DFT results

Calculations on RbCuZrS₃ (space group Cmcm) with r2SCAN+rVV10 yield an energy of formation of -1.51 eV/atom.

With DFT-r2SCAN, we obtain for CeOF₂ (space group Pnma) an energy of formation of -3.86 eV/atom.

With DFT-r2SCAN, we obtain for B2 TiFe an energy of formation of -0.23 eV/atom. As measured, it has a formation enthalpy of -45 kJ/mol (298 K, solution calorimetry in liquid Al).

Calculations on ilmenite-type ZnSiO₃ (space group R3̄) with DFT-HSE06 yield an energy of formation of -2.26 eV/atom. When ZnSiO3 (phase not stated) is measured, the formation enthalpy is -1232 kJ/mol, or -2.554 eV/atom (298 K).

With r2SCAN+rVV10, we obtain for TlCr2F7 (space group C2/m) an energy of formation of -2.89 eV/atom.

Calculations on Li5ScS4 (space group R-3m) (no spin) with DFT-r2SCAN yield an energy of formation of -1.65 eV/atom.

Calculations on Ba₂LaRuO₆ (space group R3̄) with DFT-r2SCAN yield an energy of formation of -2.65 eV/atom.

With DFT-PBE, we obtain for Cs₃Ag₂Au (space group Immm) an energy of formation of -0.04 eV/atom.

Calculations on LiMnF₄ (space group P2/c) with r2SCAN+rVV10 yield an energy of formation of -3.00 eV/atom.

Calculations on Fr4Sn2S5 (space group P-1) with DFT-r2SCAN yield an energy of formation of -1.08 eV/atom.

Calculations on Ag₂GaBS₄ (space group I4̄) with DFT-r2SCAN yield an energy of formation of -0.48 eV/atom.

With r2SCAN+rVV10, we obtain for Na2CuCl2F2 (space group I4/mmm) an energy of formation of -2.01 eV/atom.

With DFT-r2SCAN, we obtain for CrNi₂B₄ (space group Immm) an energy of formation of -0.29 eV/atom.

Calculations on V₄O₄Cl (space group Pmmn) with r2SCAN+rVV10 yield an energy of formation of -2.24 eV/atom.

With DFT-r2SCAN, we obtain for Ca₃Mg₃Sb₄ (space group P6₃mc) an energy of formation of -0.95 eV/atom.

With DFT-r2SCAN, we obtain for Co₃ZnH (space group Pm3̄m) an energy of formation of 0.08 eV/atom.